At the r2SCAN+rVV10 level, C₃₀H₂₈Cl₂N₄O₂Pt (space group #2) shows a NN H–C separation of 1.08 angstrom, a NN N–C separation of 1.29 angstrom, a NN C–O separation of 1.35 angstrom, a smallest carbon–carbon separation d_min of 1.39 angstrom, a NN N–Pt separation of 2.00 angstrom and a NN Pt–Cl separation of 2.31 angstrom.
At the DFT-r2SCAN level, W2Rh9Zn (space group P4/mmm) shows a formation energy per atom of -0.26 eV/atom.
At the r2SCAN+U+rVV10 level, MnScCl₅ (space group #15) shows a conduction-band effective mass along the [101] axis of 1.1 m₀ and an electron effective mass along an axis tilted 2 degrees from [101̄] of 32 m₀.
At the DFT-r2SCAN level, CaLaPtZn (space group #38) shows a main component V_zz of the EFG tensor at Ca of 1.25 ×10²¹ V/m², a (V_xx − V_yy)/V_zz at the Ca site of 0.85, a Ca quadrupolar coupling constant C_Q (absolute value) of 1.23 MHz, a Ca NQR frequency ν_NQR (highest line) of 0.244 MHz, a main component V_zz of the EFG tensor at La of -5.43 ×10²¹ V/m² and a (V_xx − V_yy)/V_zz at the La site of 0.56.
At the DFT-r2SCAN level, Sr₂GaNbO₆ (space group #225) shows an elastic stiffness C11 of 302 GPa, an elastic stiffness C12 of 119 GPa and an elastic stiffness C44 of 109 GPa.
At the DFT-r2SCAN level, SrYNpO₆ (space group #163) shows a hole effective mass in the ab plane of 8.3 m₀ and a hole effective mass along the c axis of 2.9 m₀.
According to r2SCAN+rVV10, C6H2Cl4 (space group P21/c) has a mean atomic volume of 15.1 Å³/atom. In experiments on it, the volume is 15.79 Å³/atom (200 K, diffraction).
According to DFT-r2SCAN, LaPt₁₀Bi (space group #47) has a plasma energy of 4.10 eV, an rms Fermi velocity ⟨v_F²⟩^(1/2) of 4.20 ×10⁵ m/s, a ρ_0 × λ of 13.1 ×10⁻¹⁶ Ω m², a minimum unscreened plasma frequency of 3.59 eV, a maximum plasma frequency of 4.88 eV and a product of bulk resistivity and mean free path (ρ_0λ) along the optimal axis of 9.21 ×10⁻¹⁶ Ω m².
At the r2SCAN+rVV10 shifted to the HSE06 gap level, Cs₂PdI₂Br₂ (space group #25) shows a calculated onset–gap separation (E_onset − E_gap) of 0.78 eV, a direct-transition absorption onset at α = 10 × 10⁴ cm⁻¹ of 3.09 eV, an α_dir(589 nm) of 0.00 per μm and an ideal solar cell efficiency for a 0.5 μm thick absorber with direct absorption only of 4.6 %.
According to DFT-r2SCAN, Sr₂Ag₃AuSn₄ (space group #115) has a N(E_F) of 0.38 per eV per atom.
At the r2SCAN+rVV10 level, VS₂Cl₂ (space group #12) shows a CB effective mass m_n* within the layers of 4.8 m₀, an electron effective mass for density of states calculations of 3.9 m₀, a N_c at 300 K of 1.9e+20 cm^-3, an energy of the next same-spin conduction band above the lowest conduction band of 0.04 eV, a m_h of 6.5 m₀ and an in-plane hole effective mass of 5.2 m₀.
At the r2SCAN + spin-orbit coupling level, Fe3InSnS2 (space group R-3m) shows a spin magnetisation of 0.69 T.